{"compound": "KLaO2", "space_group": "R-3m", "method": "BLYP", "volume [Å³/atom]": 19.6, "measured": "volume = 18.49 Å³/atom (diffraction)"}
{"compound": "KCdBi", "space_group": "P4/nmm", "method": "PET-OMAD-S (machine-learned potential)", "volume [Å³/atom]": 32.8}
{"compound": "ordered AlAs0.5Sb0.5", "space_group": "P-4m2", "system": "+2% (001) biaxial strain", "method": "PBEsol+SOC", "volume [Å³/atom]": 26.5}
{"compound": "AgAu3", "space_group": "P-3m1", "method": "SevenNet-0 (machine-learned potential)", "volume [Å³/atom]": 18.1}